Mo2O11Se2Sr (#2)
functional: r2SCAN+rVV10
pressure coefficient of the band gap dE_g/dP: -94.0 meV/GPa
calculated slope of E_g versus the natural logarithm of volume: 3.07 eV
calculated derivative of the smallest direct gap with respect to ln V: 2.89 eV
bulk modulus under hydrostatic loading: 32.7 GPa

FeK3O2 (#92)
functional: r2SCAN
energy above hull (E_hull): 36 meV/atom
cohesive energy of the solid: 3.39 eV per atom
ρ_calc: 2.56 g/cm^3

Al12Mg16Y (#217)
functional: r2SCAN
nearest-neighbour spacing d(Al–Al): 2.68 angstrom
NN Mg–Al separation: 2.84 angstrom
nearest-neighbour spacing d(Mg–Mg): 3.01 angstrom
NN Y–Al separation: 3.20 angstrom

C2H9GaN2 (#9)
functional: r2SCAN+rVV10
cell volume per atom: 8.9 Å3/atom
experiment: volume = 9.68 Å³/atom (173 K, diffraction)